Simulation summary

Mg₆O₄SeS in P3̄m1 by GGA-PBEsol -> a 3.240 angstrom, cell parameter along the c axis 16.18 angstrom
WS2 in P63/mmc, sheet, 2 layers by LDA (VWN) -> computed bandgap 1.3 eV; vs observed: WS2 (monolayer, P63/mmc): band gap = 2.41 eV (monolayer, 20 K, reflectance contrast spectroscopy)
ordered Hf₀.₅Ti₀.₅O₂ in C2/m, (100) face, slab thickness = 5.1 Å by MACE-MPA-0+D3(BJ) (machine-learned potential) -> surface energy 1.1 J m-2
SnC in Fm3̄m, (001) face, slab thickness = 4.7 Å by GGA-PBE -> computed bandgap 0.0 eV
Fe2P in P-62m, neutral P vacancy (site 1 of 2), 27-atom cell by GGA-PBEsol -> net spin magnetization integrated over the cell 27.8 μ_B, maximum local spin moment 2.343 μ_B
Mg₂Zn₂SiGeS₈ in C2/m by r2SCAN meta-GGA -> a 12.55 angstrom, cell length b 7.250 angstrom, cell parameter along the c axis 7.227 angstrom
β-Ga2O3 in C2/m, (100) surface, 6.0 Å film by DFT-LDA -> E_vac − E_CBM 5.2 eV; vs observed: electron affinity = 4 eV (single crystal, (100) face, photoemission spectroscopy)
LiNbO₂ in P6₃/mmc, (112̄0) face, slab thickness = 4.4 Å by GGA-PBEsol (remark: doubtful: it includes the strain energy of another functional's geometry) -> surface energy 2.6 J m-2
ordered Ga₀.₅Al₀.₅P in P3m1, (112̄0) face, slab thickness = 7.6 Å by GGA-PBEsol (remark: doubtful: it includes the strain energy of another functional's geometry) -> surface energy 0.8 J m-2
Cd4S3Se in P3m1, neutral Cd vacancy (site 1 of 4), 32-atom cell, from the pure elements by r2SCAN meta-GGA (remark: doubtful) -> E_form 4.3 eV
In₂GaAl₂Sb₅ in R3m, (112̄0) face, slab thickness = 6.8 Å by GGA-PBE -> surface energy 0.4 J m-2
Ga₃PAs₂ in Imm2 by GGA-PBEsol -> a 3.948 angstrom, cell length b 11.84 angstrom, cell parameter along the c axis 5.584 angstrom, D_calc 4.961 g/cc, mean NN distance 2.387 angstrom, average distance d_avg from Ga to the 4 nearest atoms 2.418 angstrom
ThSiO₄ in I4₁/amd, (110) face, slab thickness = 10.1 Å by DFT-LDA -> E_vac − E_CBM 3.2 eV
hexagonal close-packed Pt, (112̄0) face, slab thickness = 6.9 Å by PW91 -> workfunction 5.0 eV; vs observed: Pt (Fm-3m): work function = 5.32 eV (Richardson plot, thermionic emission)
GaBP2 in P-4m2, Si substituting for Ga, 10% Si by r2SCAN meta-GGA -> a 3.479 angstrom, cell parameter along the c axis 5.130 angstrom, avg. dopant–NN distance (4 neighbors) 2.237 angstrom, ΔV_atom/V_atom -0.776 %
oldhamite (CaS), (001) face, slab thickness = 8.5 Å by GLLB-SC -> computed bandgap 4.9 eV; vs observed: bulk CaS (Fm-3m): band gap = 4.41 eV
ordered In₀.₅Al₀.₅ in Pm by r2SCAN meta-GGA -> formation energy 0.2 eV per atom
LiCuPO4 in P-1, N substituting for O (site 3 of 8), 1 in 16 by PBEsol+D3 -> computed widest gap in the density of states around EF 2.709 eV, computed HOMO-LUMO gap 0.082 eV
CuPt-ordered InAs₀.₅Sb₀.₅ by r2SCAN meta-GGA -> average DOS within approximately ±0.4 eV of the Fermi level 0.050 states/eV per atom
CdZnTe2 in P3m1 by GGA-PBEsol -> a 4.423 angstrom, cell parameter along the c axis 7.321 angstrom
LuNaSSe in I41md, (110) surface, 11.9 Å film by HSE06@PBE -> E_vac − E_CBM 2.4 eV
ZnP₂, slab model of the (001) surface, with a thickness of about 14 Å by PBE0@PBE -> computed min. direct gap 3.225 eV
Al8Te4SeS3, neutral Se-on-Te antisite (site 1 of 2) in a sheet, 32-atom cell, from the pure elements by DFT-LDA (remark: doubtful: it includes the strain energy of another functional's geometry) -> E_form -0.9 eV
WReO₆ in P4/mmm, N-for-O substitution (next to 2 Re), substituted fraction x = 1/24 by GGA-PBE (remark: doubtful) -> substitution energy 3.1 eV